DFT results

Compound  Symmetry  System  Theory  Remark  Result  lab value
hcp iridium  -  -  GGA-PBEsol  -  cell parameter a 2.721 Å; cell parameter along the c axis 4.403 Å; mass density 22.62 g/cm³; mean nearest-neighbor separation 2.704 Å; mean bond length at the Ir site for 12-fold coordination 2.712 Å  Ir (Fm-3m): density 22.5 g/cm³ (given as specific gravity)
GeSb<sub>2</sub>S<sub>4</sub>  -  atomically thin sheet, two layers, turned 180°, S over S  rev-vdW-DF2  -  cell parameter a 3.845 Å; mean nearest-neighbor separation 2.656 Å; distance between the outermost atomic planes 23.63 Å; centre-to-centre interlayer spacing 13.59 Å  -
CdHg<sub>2</sub>Se<sub>3</sub>  #5  -  GGA-PBEsol  -  cell parameter a 7.262 Å; b-axis length 4.300 Å; cell parameter along the c axis 9.744 Å; mass density 8.203 g/cm³; mean nearest-neighbor separation 2.550 Å; conventional unit cell angle β 92.98 °  -
SiSSe  -  atomically thin sheet, two layers, parallel, Se over S  PBE+D3(BJ)  -  cell parameter a 3.370 Å; mean nearest-neighbor separation 2.372 Å; distance between the outermost atomic planes 9.262 Å; centre-to-centre interlayer spacing 6.499 Å  -
ScAg<sub>2</sub>Al  #225  -  GGA-PBEsol  -  cell parameter a 6.509 Å; mass density 6.928 g/cm³; mean nearest-neighbor separation 2.819 Å; mean bond length at the Al site for 8-fold coordination 2.819 Å  a = 6.564 Å
HfSTe  -  atomically thin sheet  PBE+D3(BJ)  -  cell parameter a 3.759 Å; mean nearest-neighbor separation 2.655 Å; distance between the outermost atomic planes 3.224 Å  -
InGaS<sub>2</sub>  -  atomically thin sheet, two layers, turned 180°, S over S  PBE+D3(BJ)  -  cell parameter a 3.722 Å; mean nearest-neighbor separation 2.446 Å; distance between the outermost atomic planes 13.54 Å; centre-to-centre interlayer spacing 8.586 Å  -
ZrTiGe<sub>2</sub>  #51  -  GGA-PBEsol  -  cell parameter a 7.587 Å; b-axis length 3.820 Å; cell parameter along the c axis 4.737 Å; mass density 6.879 g/cm³; mean nearest-neighbor separation 2.694 Å; mean bond length at the Zr site for 12-fold coordination 2.924 Å  -
molybdenum ditelluride  -  atomically thin sheet, two layers, turned 180°, Te over a hollow  rev-vdW-DF2  -  cell parameter a 3.534 Å; mean nearest-neighbor separation 2.730 Å; distance between the outermost atomic planes 10.85 Å  -
Zr<sub>2</sub>SSe<sub>3</sub>  #164  -  rVV10  -  cell parameter a 3.704 Å; cell parameter along the c axis 25.39 Å; mass density 4.969 g/cm³; mean nearest-neighbor separation 2.698 Å; mean bond length at the Zr site for 6-fold coordination 2.711 Å  -
yttrium monochloride  -  atomically thin sheet  PBE+D3(BJ)  -  cell parameter a 3.675 Å; mean nearest-neighbor separation 2.762 Å; distance between the outermost atomic planes 6.365 Å  -
AuInSe<sub>2</sub>  -  atomically thin sheet, two layers, turned 180°, Au over In  PBE+D3(BJ)  -  cell parameter a 4.326 Å; mean nearest-neighbor separation 2.581 Å; distance between the outermost atomic planes 10.27 Å; centre-to-centre interlayer spacing 6.580 Å  -
FeNiB<sub>2</sub>  #26  -  GGA-PBEsol  -  cell parameter a 3.039 Å; b-axis length 3.902 Å; cell parameter along the c axis 5.179 Å; mass density 7.363 g/cm³; mean nearest-neighbor separation 1.950 Å; mean bond length at the Ni site for 7-fold coordination 2.112 Å  -
MoSSe  -  atomically thin sheet, two layers, turned 180°, Se over S  PBE+D3(BJ)  -  cell parameter a 3.214 Å; mean nearest-neighbor separation 2.446 Å; distance between the outermost atomic planes 10.04 Å; centre-to-centre interlayer spacing 6.793 Å  -
gallium telluride  -  atomically thin sheet, two layers, turned 180°, Te over a hollow  PBE+D3(BJ)  -  cell parameter a 4.081 Å; mean nearest-neighbor separation 2.565 Å; distance between the outermost atomic planes 13.22 Å; centre-to-centre interlayer spacing 8.213 Å  -
Sn<sub>2</sub>GeSiO<sub>8</sub>  #82  -  GGA-PBEsol  -  cell parameter a 4.757 Å; cell parameter along the c axis 10.70 Å; mass density 6.395 g/cm³; mean nearest-neighbor separation 1.787 Å; mean bond length at the Sn site for 4-fold coordination 2.095 Å  -
Pt<sub>2</sub>STe  -  atomically thin sheet, two layers, turned 180°, S over Te  PBE+D3(BJ)  -  cell parameter a 3.784 Å; mean nearest-neighbor separation 2.470 Å; distance between the outermost atomic planes 10.59 Å; centre-to-centre interlayer spacing 6.710 Å  -
bismuth sulfide  -  atomically thin sheet, two layers, parallel, S over Bi  PBE+D3(BJ)  -  cell parameter a 4.000 Å; mean nearest-neighbor separation 2.775 Å; distance between the outermost atomic planes 16.03 Å; centre-to-centre interlayer spacing 9.400 Å  -
Fe<sub>2</sub>NiB<sub>3</sub>  #63  -  GGA-PBE  -  cell parameter a 2.866 Å; b-axis length 7.310 Å; cell parameter along the c axis 9.093 Å; mass density 7.072 g/cm³; mean nearest-neighbor separation 1.964 Å; mean bond length at the Ni site for 7-fold coordination 2.143 Å  -
Mo<sub>4</sub>S<sub>3</sub>Se<sub>4</sub>Te  #156  -  PBE+D3(BJ)  -  cell parameter a 3.255 Å; cell parameter along the c axis 25.16 Å; mass density 6.644 g/cm³; mean nearest-neighbor separation 2.483 Å; mean bond length at the Mo site for 6-fold coordination 2.506 Å  -
CsLaZr<sub>2</sub>O<sub>6</sub>  #38  -  GGA-PBE  -  cell parameter a 8.403 Å; b-axis length 5.941 Å; cell parameter along the c axis 5.999 Å; mass density 6.102 g/cm³; mean nearest-neighbor separation 2.213 Å; mean bond length at the Zr site for 6-fold coordination 2.125 Å  -
indium sulfide  -  atomically thin sheet, two layers, turned 180°, S over In  PBE+D3(BJ)  -  cell parameter a 3.805 Å; mean nearest-neighbor separation 2.583 Å; distance between the outermost atomic planes 14.93 Å; centre-to-centre interlayer spacing 8.885 Å  -
cadmium fluoride  -  atomically thin sheet, two layers, parallel, F over Cd  PBE+D3(BJ)  doubtful  cell parameter a 3.622 Å; distance between the outermost atomic planes 5.405 Å  -
BiSbSe<sub>3</sub>  -  atomically thin sheet, two layers, parallel, Se over a deeper Se  PBE+D3(BJ)  -  cell parameter a 4.068 Å; mean nearest-neighbor separation 2.859 Å; distance between the outermost atomic planes 16.43 Å; centre-to-centre interlayer spacing 9.478 Å  -